DFT results

Tm3ScTe6 [C2/m]; PBEsol; PBEsol gap of the bands other than f, at the valence in the Hubbard-I limit: 0.0 eV
LiAuIn4 [I4/mcm]; r²SCAN, from the optical spectrum; plasma energy of the free electrons: 5.41 eV
lithium nitridoborate [P42/mnm]; r²SCAN+rVV10; energy of formation: -0.98 eV/atom; vs experiment: formation enthalpy = -534.5 kJ/mol (high-temperature oxide melt drop solution calorimetry)
Zr2AsS [R-3m]; r²SCAN+rVV10; energy of formation: -1.47 eV/atom
Cs2PdTe2 [Immm]; PBEsol; theoretical band gap: 0.72 eV
demicheleite-(Cl) (BiSCl) [Pnma]; r²SCAN, of the electrons alone, at long wavelengths; birefringence: 0.418; refractive index: 2.650
cadmium tetraphosphide [P21/c]; r2SCAN; energy of formation: -0.14 eV/atom
CuZn3RhO5 [P3m1], temperature: 300; Boltzmann equation in PET-MAD, on a structure that the potential relaxed and DFT didn't; mean lattice thermal conductivity at 300 K by the Boltzmann equation in a learned potential: 25.58 W/(m K); mean lattice thermal conductivity with one isotope of each element at 300 K by the Boltzmann equation in a learned potential: 27.97 W/(m K); mean width of the phonons, as a share of their frequency, at 300 K by the Boltzmann equation in a learned potential: 0.5 %; share of the heat-carrying phonons' scattering that is by four-phonon collisions at 300 K by the Boltzmann equation in a learned potential: 9 %; free path beyond which half of the heat is carried at 300 K by the Boltzmann equation in a learned potential: 72.6 nm
BaGa4O7 [C2/c], gap: G0W0; the Bethe-Salpeter equation (on r²SCAN's bands, from G0W0's gap); theoretical photon energy of the first bright exciton (counted from G0W0's gap): 4.58 eV
RhTeI [C2/m]; r²SCAN+rVV10; volume: 27.9 Å³/atom
BaSnH [Cmcm]; r2SCAN; net moment: 0.00 μB/atom
V3IrB4 [I-4m2]; PBEsol; phonon-limited resistivity at 300 K: 41.7 μΩ cm
TiWSb2O8 [P1]; HSE06; theoretical least direct gap: 3.22 eV; theoretical band gap with spin-orbit coupling: 3.21 eV
NaPd6TlB2 [P6/mmm]; r2SCAN; volume: 14.9 Å³/atom
scandium chromate [Ia-3d]; r²SCAN, of the electrons alone, at long wavelengths; refractive index: 1.949; birefringence: 0.000
Ca2Au3 [I4/mmm]; r2SCAN; share of sunlight that a flat surface absorbs: 39 %; plasmonic quality −ε1/ε2 at 633 nm: 0.19; reflectance at 633 nm: 61 %; transmittance of daylight through a film 10 nm thick: 30 %; contrast of the reflectance between polarisations at 633 nm: 15 points; ratio of the second-greatest to the greatest of the three principal plasma energies: 1